Sn3Si6C (Imm2) was studied in WC (remark: doubtful: it includes the strain energy of another functional's geometry), where its E$_f$ equals 0.35 eV atom⁻¹.

Ti$_5$WCo$_4$ (P4/mmm) (at 10 GPa) was studied in EAM (force field), where its average volume per atom equals 13.9 A^3/atom.

Within OFR2, ordered Sr$_{0.5}$Ca$_{0.5}$AuSi (P$\bar{3}$m1) is found to have an average volume per atom of 22.8 A^3/atom.

C$_{26}$H$_{26}$I$_2$N$_2$S$_3$ (P$\bar{1}$) was studied in rVV10, where its lowest Γ-point phonon frequency excluding acoustic modes (imaginary reported as negative) equals 23.12 1/cm.

Within r²SCAN+rVV10, ordered MoZrS$_{2.5}$Te$_{1.5}$ (P3m1) is found to have an E$_f$ of -1.01 eV atom⁻¹.

Rb2Na2Li2SbP (Pm) was studied in PET-MAD-S 1.6+D3(BJ) (machine-learned potential), where its E$_f$ equals -0.53 eV atom⁻¹.

Within r2SCAN meta-GGA, BaCoBi$_2$ (Cmcm) (opposite spins on successive (001) layers) is found to have a calculated density of 8.530 g/cc and a ⟨d$_{NN}$⟩ of 2.896 Å.

Within PET-OMAD-S (machine-learned potential), LuPdAl (Pnma) (+1.5% uniaxial strain along [001]) is found to have an E$_{strained}$ − E$_{unstrained}$ of 1.316 meV atom⁻¹ and a uniaxial normal stress (compression negative) of 1.491 GPa.

Within DFT (PBEsol), BaIn (P-1) is found to have an electronic DOS in a window of about ±0.2 eV centered on the Fermi energy of 0.655 states/eV per atom, a G$_H$ of 8.19 GPa, a polycrystalline Young's modulus (Hill) of 21.70 GPa, a ν$_H$ of 0.325, a polycrystalline longitudinal sound velocity of 2.334 km/s and a shear sound speed (polycrystalline) of 1.188 km/s.

Co2AgNi (P4/mmm) was studied in MACE-MPA-0 (machine-learned potential), where its E$_f$ equals 0.34 eV atom⁻¹.

Within DFT (PBEsol), Ca2Co3Zn (R-3m) is found to have an average volume per atom of 15.6 A^3/atom.

ZrAuAg (I4mm) was studied in r2SCAN meta-GGA, where its calculated density equals 11.68 g/cc, its ⟨d$_{NN}$⟩ equals 2.891 Å, its a equals 3.564 Å, its cell parameter along the c axis equals 8.865 Å and its mean bond length between the Zr site and its 10 nearest neighbours equals 2.934 Å.

Ti$_3$VRh$_4$ (I4/mmm) was studied in DFT (PBEsol), where its lowest Γ-point phonon frequency excluding acoustic modes (imaginary reported as negative) equals -98.50 1/cm.

GaAlS3 (Cmc21) (-1.5% biaxial strain in the (010) plane) was studied in HSE06+D3, where its average volume per atom equals 19.3 A^3/atom.

Within r2SCAN meta-GGA, ordered AlAs$_{0.8}$Sb$_{0.2}$ (Imm2) (biaxially strained by +3.6% in the (001) plane) is found to have a calculated band gap of 1.29 eV.

Within DFT (PBEsol), Nb2GaC MAX phase (P63/mmc) (+0.8% uniaxial strain along [11-20]) is found to have an electronic DOS in a window of about ±0.2 eV centered on the Fermi energy of 0.431 states/eV per atom, an E$_{strained}$ − E$_{unstrained}$ of 0.735 meV atom⁻¹ and a uniaxial normal stress (compression negative) of 2.086 GPa.

Measurements on unstrained Pd2Si (P-62m) find a volume of 13.94 Å³/atom (diffraction). Pd2Si (P-62m) (-1% biaxial strain in the (10-10) plane) was studied in HSE06 hybrid DFT, where its average volume per atom equals 13.9 A^3/atom.

Within DFT-LDA, BaPdAgBiSb (Pma2) is found to have a calculated band gap of 0.00 eV.

BeZnSi$_2$As$_4$ (I$\bar{4}$2m) was studied in r2SCAN meta-GGA, where its electron effective mass m* equals 0.17 m_e.

Within r2SCAN meta-GGA, SrMoF$_6$ (R$\bar{3}$) is found to have an electronic DOS in a window of about ±0.2 eV centered on the Fermi energy of 0.982 states/eV per atom, a spin polarization near the Fermi level of 100 % and a highest spin moment of any atom of 1.747 μ_B.

Nb$_6$MnMg (Pm$\bar{3}$) (uniaxially strained by -1.6% along [111]) was studied in DFT (PBEsol), where its average volume per atom equals 16.7 A^3/atom.

Within DFT (PBEsol), SrAu$_2$Se$_2$ (C2/c) is found to have a calculated density of 8.618 g/cc, a ⟨d$_{NN}$⟩ of 2.623 Å, an a of 5.482 Å, a length of lattice vector b of 14.87 Å, a cell parameter along the c axis of 6.071 Å and a conventional unit cell angle β of 95.19 degrees.

Within DFT (PBEsol), Ba$_5$Hf$_4$O$_{13}$ (I4/mmm) (uniaxially strained by -1% along [001]) (remark: doubtful) is found to have a harmonic mean of the directional hole effective masses of 1.403 m_e.

Cu2ZnSnS4 (Pmn21) (+2.4% biaxial strain in the (010) plane) was studied in M06-HF, where its calculated band gap equals 7.11 eV.